DFT results

| compound | space group | case | functional | remark | result | measured |
|---|---|---|---|---|---|---|
| Ga2Co5Fe | I4/mmm | uniaxial [100] strain of +2% | r²SCAN-L | - | density of electronic states g(E) within roughly 0.2 eV on either side of the Fermi level 0.684 states/eV per atom; spin polarisation near the Fermi level -47.15 %; largest on-site spin moment 2.840 μ_B | - |
| Cd2GeSiN4 | I-42m | under biaxial strain of +3% in the (001) plane | PET-OMAD-S (machine-learned potential) | - | strain energy E_s 16.13 meV/atom; direction-averaged in-plane stress σ_ip (positive for tension) 6.719 GPa | - |
| PbTi5 | Cmmm | under biaxial strain of +0.5% in the (001) plane | r²SCAN | - | lattice constant a 4.119 angstrom; b 13.30 angstrom; unit-cell parameter c 4.008 angstrom; crystal density 6.755 g/cm3; ⟨d_NN⟩ 2.851 angstrom; shortest Ti–X distance (X in the first shell) 2.840 angstrom | - |
| SnIBr2 | C2/m | (001) biaxial strain, ε_∥ = -3%, ε_⊥ = 0 | evGW0@r²SCAN | - | computed bandgap energy 4.38 eV | - |
| CaCuZn2Se4 | I-42m | -1.2% uniaxial strain along [110] | PET-MAD-S 1.6 (machine-learned potential) | - | volume 24.9 Å3/atom | - |
| LiGe2 | R-3m | - | r²SCAN | - | lattice constant a 3.923 angstrom; crystal density 4.269 g/cm3; ⟨d_NN⟩ 2.561 angstrom | - |
| MoW2Se3STe2 | P1 | Cm ordering, 17% unlike pairs | PET-OMat-S+D3(BJ) (machine-learned potential) | - | volume 21.2 Å3/atom | - |
| NbTaAsN | Cm | - | GGA-PBEsol | - | volume 13.8 Å3/atom | - |
| CuAuSr2P2 | P-6m2 | lattice fixed to that of Sr2NiCuP2 | MS0 | - | density of electronic states g(E) within roughly 0.2 eV on either side of the Fermi level 0.265 states/eV per atom | - |
| VAu2Ag6 | C2/m | - | GGA-PBEsol | not the ground state | mean distance between the vanadium site and the 12 closest atoms 2.842 angstrom | - |
| C6H12Se2 | P-1 | at 1.5 GPa | PET-MAD-S 1.6+D3(BJ) (machine-learned potential) | - | volume 9.2 Å3/atom | - |
| Ti2SiGeO8 | Pmma | - | r²SCAN | - | E_f -2.83 eV/atom | - |
| wurtzite MnTe | - | (10-10) biaxial strain, ε_∥ = +2%, ε_⊥ = 0 | GGA-PBEsol | not the ground state | computed bandgap energy 0.00 eV | MnTe (P63mc): band gap 2.5 eV (film, 100 nm, Tauc plot from transmittance and reflectance) |
| In2PAs | P-4m2 | - | GFN1-xTB (tight binding) | - | volume 27.2 Å3/atom | - |
| C4F6 | R-3m | - | r²SCAN+D3(BJ) | - | minimum optical phonon frequency ω_min at the Γ point (imaginary modes negative) -47.32 cm-1 | - |
| HgLi2GeS2Se2 | Fmm2 | - | GGA-PBEsol | doubtful | hole effective mass m_h* harmonically averaged over directions 0.477 m_0 | - |
| Hg3CdS4 | P-43m | under biaxial strain of +1.5% in the (110) plane | Stillinger-Weber (force field) | - | volume 25.5 Å3/atom | - |
| Fe6AlGe | P-6m2 | no spin | LDA (VWN) | - | density of electronic states g(E) within roughly 0.2 eV on either side of the Fermi level 2.401 states/eV per atom | - |
| Kr | R-3m | - | r²SCAN | doubtful: it includes the strain energy of another functional's geometry | energy relative to the face-centred cubic (fcc) structure 0.82 meV/atom | - |
| Hg3S2Se | R3m | - | GGA-PBEsol | - | single-crystal elastic constant C44 12.73 GPa; isotropic Poisson ratio (VRH) 0.378; isotropic aggregate V_P 3.135 km s⁻¹; transverse wave speed c_T in a polycrystalline solid 1.387 km s⁻¹; elastic-constant Debye temperature T_D 156.3 K | - |
| LaFeSe3 | Pnma | spins alternating (010) planes | r²SCAN | - | magnetization M 0.00 μB per atom | - |
| TiRbPO5 | Pna2_1 | at 10 GPa | DD-r²SCANH | - | computed E_g^dir 6.147 eV | TiRbPO5 (Pna21) at ambient pressure: optical gap 3.35 eV (along b, polarized transmission) |
| cubic HfPbO3 | Pm-3m | - | GGA-PBEsol | - | relative total energy (P4mm phase taken as zero) 23.77 meV/atom | - |
| GaAu2Sb2 | Cmc2_1 | - | HSE | - | computed bandgap energy 0.00 eV | - |